First-principles data

Task: estimate the DFT-PBEsol result for In2GaAs2Sb [P3m1].
Answer: density of states within about 0.4 eV of the Fermi energy 0.085 states/eV per atom

Q: What does DFT (LDA) give for a two-dimensional structure of BN [P-6m2] (4 ML)?
A: The calculated band gap is 4.21 eV.
Measurements on BN (P-6m2) find an optical gap of 5.83 eV (film, 1 layer, UV-vis absorption).

Task: estimate the DFT-PBE result for the ordered HgS0.5Te0.5(11-20) surface [R3m] (8.8-Å-thick slab).
Answer: electron affinity 4.42 eV

Q: What does vdW-DF2 give for a two-dimensional structure of GeBi2Te4 [R3m] (1 monolayer) (remark: doubtful)?
A: The electron affinity is 4.43 eV.

Task: estimate the DFT-PBEsol result for a neutral interstitial lithium atom (Li_i) in ordered Mg0.5Zn0.5O [Cm] (36-atom supercell, referenced to the pure elements) (remark: doubtful: it includes the strain energy of another functional's geometry).
Answer: defect formation energy 0.33 eV

Task: estimate the r2SCAN+rVV10 result for the GaN(10-10) surface (5.6-Å-thick slab).
Answer: electron affinity 3.88 eV
Experiment gives it an electron affinity of 4.06 eV ((10-10) face, scanning tunnelling spectroscopy in vacuum).

Q: What does WC give for the InP(110) surface (10.4-Å-thick slab) (remark: doubtful: it includes the strain energy of another functional's geometry)?
A: The γ_surf is 0.69 J/m².
Experimentally, it has a surface energy of 0.86 J/m² ((110) face, fracture surface energy).

Q: What does DFT-PBEsol give for CuScW2O8 [C2/c]?
A: The formation enthalpy is -2.29 eV/atom.

Task: estimate the rSCAN result for PdNi3Ge2Si2 [Pm].
Answer: density of states within about 0.4 eV of the Fermi energy 0.296 states/eV per atom

Q: What does DFT-PBEsol give for the InGaPAs(11-20) surface [P3m1] (6.2-Å-thick slab)?
A: The valence band maximum below the vacuum level is 5.42 eV.

Task: estimate the RPBE result for a silicon atom occupying an antimony lattice site (Si_Sb) in Al3As2Sb [P3m1] (1 in every 4 substituted).
Answer: calculated largest E_g near the Fermi energy 0.624 eV and calculated electronic gap between occupied and empty levels 0.000 eV

Task: estimate the DFT (r2SCAN) result for a magnesium atom occupying a lithium lattice site (Mg_Li) in LiHg3 [P63/mmc] (25% Mg doping, +1.2% biaxial strain in the (0001) plane) (remark: doubtful).
Answer: density of states within about 0.4 eV of the Fermi energy 0.259 states/eV per atom

Q: What does B3LYP give for a neutral carbon-site vacancy (V_C) (site 3 of 6) in SnSi5C6 [P3m1] (36-atom supercell) (remark: doubtful: the moment doesn't fit the electron count, so bands are partly filled on this k-mesh)?
A: The calculated largest E_g near the Fermi energy is 0.341 eV, the calculated electronic gap between occupied and empty levels is 0.000 eV, the net spin magnetic moment per cell is 0.667 μ_B and the highest spin moment of any atom is 0.062 μ_B.

Task: estimate the PBE+D3(BJ) result for BiSb3Te6 [Cm].
Answer: unit-cell edge length a 20.11 Å, b 4.301 Å, c lattice constant 7.457 Å, theoretical density 6.951 g/cm³, mean NN distance 3.036 Å and β (conventional cell) 97.03 deg

Task: estimate the DFT (LDA) result for orthorhombic BiSbSe3 [Pnma].
Answer: calculated largest E_g near the Fermi energy 0.817 eV and calculated electronic gap between occupied and empty levels 0.817 eV

Task: estimate the revPBE+D3(BJ) result for the ordered In0.5Ga0.5N(11-20) surface [P3m1] (8.4-Å-thick slab).
Answer: calculated band gap 0.82 eV
When In0.5Ga0.5N (alloy, wurtzite, P63mc) is measured, the band gap is 1.75 eV (film, 295 K, optical absorption).